DFT results

NbO2Cl [P21/m] by HSE06 => calculated direct band gap 3.51 eV
WOBr3 [C2/m, #12] by HSE06 => calculated direct band gap 1.35 eV
LuScW2N6 [C2/c] by HSE06 => calculated direct band gap 3.35 eV, calculated fundamental gap including spin–orbit effects 3.09 eV
Na3BiO4 [P2/c, #13] by r²SCAN => calculated direct band gap 1.69 eV [measured: band gap = 2.61 eV (monoclinic, powder)]